orthorhombic Ca2Ag(110) surface (space group Pnma), slab thickness = 3.5 Å by HSE => work function 2.68 eV
V2In (space group I4/mmm), (110) surface, 6.7 Å film by optB88-vdW => work function 4.60 eV
hexagonal Sc3IrGa2Al3(10-10) surface (space group P-62m), slab thickness = 11.5 Å by r²SCAN => work function 3.59 eV
LaYInGa (space group P4mm), (110) surface, 13.0 Å film by optPBE-vdW => work function 3.58 eV
tetragonal Rh2AgSn2(100) surface (space group P4/mbm), slab thickness = 11.3 Å by AM05 => work function 4.26 eV
cubic platinum(110) surface (space group Fm-3m), slab thickness = 9.7 Å by TM => work function 5.19 eV [experiment: work function = 5.4 eV ((110) face)]
Fe5PtPd3Ni (space group P4mm), (110) surface, 3.7 Å film by r²SCAN => work function 4.65 eV
Sc2PdCu2, (110) film, about 12 Å thick (on the ordered crystal's own axes) by vdW-DF3-opt1 => work function 3.95 eV
TiAl2 (space group P63/mmc), (10-10) surface, 4.4 Å film by r²SCAN => work function 4.12 eV
tungsten dioxydifluoride, 2D sheet by DFT-LDA => work function 9.28 eV
tetragonal CrTiZrN3(110) surface (space group I4mm), slab thickness = 4.3 Å by r²SCAN => work function 2.68 eV
tetragonal CaMgY2(110) surface (space group P4/mmm), slab thickness = 7.9 Å by r2SCAN+SOC => work function 3.08 eV
orthorhombic MgV5Ru6(001) surface (space group Immm), slab thickness = 12.6 Å by GGA-PBEsol => work function 4.92 eV
tetragonal MgPd5Zn2(100) surface (space group I4/mmm), slab thickness = 8.2 Å by GGA-PBEsol => work function 4.58 eV
TiAg, (101)-oriented film, film thickness ~14 Å by HSEsol => work function 4.18 eV
monoclinic FeNiSe4 (space group C2/m), 2D sheet, number of layers: 2 by r²SCAN => work function 5.26 eV
cubic NbRhCuIn(110) surface (space group F-43m), slab thickness = 6.7 Å by BLYP => work function 3.85 eV
rhombohedral VCo2Ni(0001) surface (space group R-3m), slab thickness = 12.0 Å by GGA-PBEsol (remark: doubtful) => work function 5.23 eV
tetragonal La3Ta2N6(101) surface (space group I4/mmm), slab thickness = 11.9 Å by optB88-vdW => work function 2.86 eV
trigonal Ru3Ir2Ni(11-20) surface (space group P3m1), slab thickness = 4.0 Å by r2SCAN+rVV10 => work function 4.66 eV
orthorhombic In3Te(001) surface (space group Pnma), slab thickness = 12.9 Å by HSE => work function 3.89 eV
WIr2Al8 (space group Immm), (001) surface, 5.5 Å film by GGA-PBEsol => work function 4.56 eV
rhombohedral discandium carbide(10-11) surface (space group R-3m), slab thickness = 14.1 Å by HISS => work function 3.09 eV
tetragonal LaCoIrGe2(100) surface (space group I-4m2), slab thickness = 4.1 Å by GGA-PBEsol => work function 4.01 eV